DFT results

mBJ predicts that Ca2LaInS4 [P2/m, monoclinic] has a theoretical bandgap energy of 0.35 eV.

r²SCAN gives La2Pd2Cd [P4/mbm, tetragonal] a crystallographic density Dx of 8.091 g/cc, a nearest-neighbor distance averaged over all atoms of 2.942 Å, a cell parameter a of 7.903 Å, a lattice constant c of 3.963 Å and a mean distance between the cadmium site and the 4 closest atoms of 3.115 Å.

r²SCAN gives CrAu3 [Pm-3m, cubic] an average DOS within approximately ±0.2 eV of the Fermi level of 0.336 states/eV per atom, an avg. Fermi velocity vF of 6.788 10⁵ m/s, a spin polarisation in the vicinity of the Fermi level of -15.38 %, a Hill shear modulus of 24.86 GPa, an E_VRH of 70.36 GPa and a c11 of 160.5 GPa.

r²SCAN predicts that Zn5HgSe3Te3 [P3m1] has a median energy of optical transitions of 4.849 eV.

DFT-LDA predicts that TiFe2In [P4/mmm, tetragonal] has a volume of 13.0 A^3/atom.

r²SCAN+D3(BJ) predicts that MnAt2 [C2/m, monoclinic] has a volume of 36.4 A^3/atom.

rev-vdW-DF2 predicts that ZrTi5C4 [P3m1, trigonal] (remark: doubtful: it includes the strain energy of another functional's geometry) has an E_f of -0.77 eV/atom.

EAM (force field) gives Fe3Co2Ni5 [P3m1] a c44 of 44.40 GPa, a ν_VRH of 0.337, a longitudinal acoustic velocity (polycrystalline average) of 5.104 km s⁻¹, a transverse elastic wave velocity in the polycrystal of 2.530 km s⁻¹ and a Debye temperature ΘD from the average sound velocity of 378.2 K.

AM05 predicts that 3R-CuGaO2 (+0.75% uniaxial strain along [11-20]) (remark: doubtful) has a hole effective mass mh* harmonically averaged over directions of 1.076 m_e.

PET-OMAD-S (machine-learned potential) predicts that Cs2TlInCl6 [P4/mmm] has an E_f of -1.42 eV/atom.

Experiment gives BaTiO3 (P4mm) a formation enthalpy of -1659.8 kJ/mol (298 K). GGA-PBEsol gives tetragonal perovskite BaTiO3 an E_f of -3.26 eV/atom.

GGA-PBEsol gives Y4Co3Zn [Pmm2, orthorhombic] a longest Y bond length in the first coordination shell of 3.155 Å.

Stillinger-Weber (force field) predicts that Zn5S3Se2 [R3m, rhombohedral] (-2.25% uniaxial strain along [0001]) has an energy relative to the unstrained structure of 3.236 meV/atom and a uniaxial stress σ (positive in tension) of -2.222 GPa.

GGA-PBEsol predicts that Zn4Cd6SeSTe8 [P1, triclinic] (-1% biaxial strain in the (001) plane) has a theoretical bandgap energy of 0.70 eV.

DFT-LDA predicts that ilmenite ZnSnO3 (+0.5% uniaxial strain along [0001]) has a hole effective mass mh* harmonically averaged over directions of 2.046 m_e.

HSE predicts that Zn3Sb2 [P-3m1, trigonal] (remark: doubtful: it includes the strain energy of another functional's geometry) has an E − E(C2/m) of 88.99 meV/atom.

SevenNet-l3i5+D3(BJ) (machine-learned potential) gives RhTeCl [C2/m, monoclinic] (+3.6% shear strain between [001] and [010]) an energy relative to the unstrained structure of 2.699 meV/atom and a shear stress σs of 1.065 GPa.

GGA-PBEsol predicts that TaNb2C [Cmmm, orthorhombic] has an average DOS within approximately ±0.2 eV of the Fermi level of 0.545 states/eV per atom and an avg. Fermi velocity vF of 3.944 10⁵ m/s.

GGA-PBEsol gives CdTa2O6 [P42/mnm] a c33 of 359.7 GPa, a c44 of 56.41 GPa, a ν_VRH of 0.332, a longitudinal acoustic velocity (polycrystalline average) of 5.920 km s⁻¹, a transverse elastic wave velocity in the polycrystal of 2.966 km s⁻¹ and a Debye temperature ΘD from the average sound velocity of 427.7 K.

In the lab, C16H8S3 (P212121) shows a volume of 11.37 Å³/atom (173 K, diffraction). rVV10 predicts that C16H8S3 [P212121] (remark: doubtful: the cell isn't fully relaxed) has a volume of 11.0 A^3/atom.

vdW-DF3-opt2 gives Sr4CuAuBi2 [P4/mmm, tetragonal] a volume of 30.5 A^3/atom.

MACE-MPA-0 (machine-learned potential) gives SiZr3O8 [P-4m2, tetragonal] an E_f of -3.02 eV/atom.

r²SCAN predicts that ScAgSi2 [P4/nmm] has a bulk modulus B of 94 GPa.

SevenNet-l3i5 (machine-learned potential) predicts that Ba2Bi2O5 [P21/c, monoclinic] has an E_f of -1.91 eV/atom.